DFT results

Crystal & Space group & System & Theory & Cell volume per atom [Å3/atom] & observed \\
\hline
CoPtGeSi & Pmc2$_{1}$ & - & MACE-MPA-0 (machine-learned potential) & 14.2 & - \\
Ga$_{2}$Al$_{2}$NP$_{3}$ & R3m & - & GFN1-xTB (tight binding) & 19.8 & - \\
Si$_{8}$Ge$_{3}$C$_{3}$Sn$_{2}$ & P3m1 & uniaxial strain ε = +2% along [0001] & GGA-PBE & 19.0 & - \\
1T-SnSe2 & P-3m1 & +0.5% uniaxial strain along [1-100] & r²SCAN+rVV10 & 26.4 & unstrained SnSe2 (P-3m1): volume 25.74 Å³/atom (diffraction) \\
GaInSe$_{3}$ & R32 & - & GGA-PBE & 24.4 & - \\
NiRhAl2 & P4/mmm & - & PW91 & 13.0 & - \\
Zn$_{3}$Cs$_{2}$N$_{2}$Se & P6/mmm & - & MACE-MPA-0 (machine-learned potential) & 29.9 & - \\
h-BN & P63/mmc & -1.5% uniaxial strain along [1-100] & r²SCAN+rVV10 & 8.7 & unstrained BN (P63/mmc): volume 9.04 Å³/atom (diffraction) \\